Calculated properties

CsTe2O6 [Fd-3m], neutral cesium vacancy, 36-atom cell, from the pure elements by PBEsol+D3(BJ) (remark: doubtful: it includes the strain energy of another functional's geometry) -> defect formation energy 4.53 eV
IrSnTe4 [C2/m], (010) surface, 4.1 Å film by r2SCAN -> D(E) averaged from about 0.2 eV below to about 0.2 eV above EF 0.497 states/eV per atom
SrRh2SiGe [I4mm], neutral rhodium vacancy, 25-atom cell, from the pure elements by r2SCAN+SOC -> defect formation energy 2.43 eV
Y2Ge3 [Immm], (001) face, 12.5 Å film by r2SCAN -> average nearest-neighbor distance 2.795 Å, distance between the top and bottom atomic planes of the slab 11.57 Å, shortest interatomic contact 2.545 Å
Ca3AgGa3Sn2 [P-62m] by r2SCAN -> unit cell dimension a 7.308 Å, lattice constant c 4.567 Å, D_calc 5.303 g/cc, average nearest-neighbor distance 2.909 Å, shortest interatomic contact 2.833 Å
La2Sb [P4/nmm] by r2SCAN+SOC (remark: doubtful: it includes the strain energy of another functional's geometry) -> E_f -1.04 eV/atom [lab value: La2Sb (I4/mmm): formation enthalpy = -293.8 kJ/mol (300 K, direct-reaction isoperibol calorimetry)]
MgNiSi3 [I4mm], neutral silicon vacancy (5-fold site), 25-atom cell by revTPSS -> D(E) averaged from about 0.4 eV below to about 0.4 eV above EF 0.375 states/eV per atom
HfTiMoSi6 [P2], neutral molybdenum antisite on the hafnium site, 36-atom cell by r2SCAN+SOC -> D(E) averaged from about 0.4 eV below to about 0.4 eV above EF 0.282 states/eV per atom